Crystal & Symmetry & System & Method & Remark & Highest Γ-point phonon frequency [cm-1] & observed \\
\hline
TaRuCN & P63mc & - & SevenNet-l3i5 (machine-learned potential) & without LO-TO splitting & 626 & - \\
platinum selenide PtSe2 & - & isolated sheet, +1% uniaxial strain in its plane, at right angles to a shortest lattice vector, other dimensions held & GFN1-xTB (tight binding) & without LO-TO splitting & 217 & - \\
yttrium lutetium tantalum oxide YLuTa2O8 & P2 & - & MACE-MPA-0+D3(BJ) (machine-learned potential) & without LO-TO splitting & 792 & - \\
wurtzite CdTe & P63mc & - & DFT-PBE & without LO-TO splitting & 135 & CdTe (F-43m): highest zone-centre phonon 141 cm⁻¹ (Raman scattering) \\